Simulation summary

crystal  symmetry  system  method  result  experimental value
TiAlLiO4  Imma  -  HSEsol  net spin moment 0.00 μB/atom  -
3R-RhCuO2  -  -  r2SCANh  calculated electronic band gap 1.88 eV  band gap 1.9 eV (3-layer polytype, powder, absorption edge in diffuse reflectance)
BiNF  R3m  ISPIN = 1  r2SCAN+rVV10  theoretical density 9.14 g/cm^3; cohesive energy 3.20 eV per atom; D(EF) 0.338 per eV per atom  -
Bi12GeO20  I23  -  HSE06  calculated electronic band gap 3.71 eV  optical gap 3.0 eV (approximate absorption edge)
(0001) SnIrMg2 surface  P63/mmc  -  r2SCAN  E_surf 0.95 J/m2  -
PZT 50/50 (Pb2ZrTiO6)  P4mm  -  HSE06  clamped-ion dielectric permittivity ε(∞) 5.32; lowest zone-centre optical mode frequency 46 cm⁻¹; highest zone-centre phonon wavenumber with the longitudinal-optical (LO) correction 847 cm⁻¹  PbZr0.5Ti0.5O3 (perovskite, P4mm): electronic permittivity 5.64 (film, spectroscopic ellipsometry)
SnAuCa  F-43m  -  r2SCAN  atomic volume 26.0 A^3/atom  SnAuCa (Pnma): volume 23.54 Å³/atom (diffraction)
PtNiMgCa6  Immm  -  r2SCAN  atomic volume 29.7 A^3/atom  -
YSiF  Cmcm  -  r2SCAN  net spin moment 0.00 μB/atom  -
Mg6ZnBe5Si6O24  P1  -  r2SCAN  calculated electronic band gap 5.27 eV  -
TaLiO2  P63/mmc  temperature: 300  r2SCAN  lattice contribution to the thermal conductivity at room temperature, maximized over direction (Boltzmann equation, r2SCAN functional) 36.95 W/(m K); r2SCAN-BTE orientationally averaged lattice thermal conductivity at room temperature in the isotopically pure limit 27.42 W/(m K); τ_4ph⁻¹/τ_tot⁻¹ for heat-carrying modes (r2SCAN-BTE, T = 300 K) 9.9 %; cutoff MFP giving half of the total lattice thermal conductivity at room temperature by the BTE with the r2SCAN meta-GGA 42.6 nm; aa component of the lattice thermal conductivity tensor at room temperature (BTE with r2SCAN force constants) 36.95 W/(m K); r2SCAN lattice thermal conductivity κL in the b direction at room temperature from the phonon Boltzmann equation 36.95 W/(m K)  -
InTe  P63/mmc  -  r2SCAN+rVV10  enthalpy of formation -0.44 eV per atom  InTe (I4/mcm): formation enthalpy -71.2 kJ/mol (298.15 K, direct synthesis in a calorimetric bomb)
GeSi2O6  C2  -  r2SCAN  atomic volume 12.9 A^3/atom  -
ferric arsenate (FeAsO4)  Cmmm  -  r2SCAN+U  bulk elastic modulus 215 GPa  -
AlZnAsSe  P-3m1  -  HSE06 with spin-orbit coupling where it matters, at 300 K  valence-band DOS effective mass md* from HSE06 0.83 m₀  -
Bi2Rh2Sr  P21/m  -  r2SCAN  atomic volume 24.2 A^3/atom  -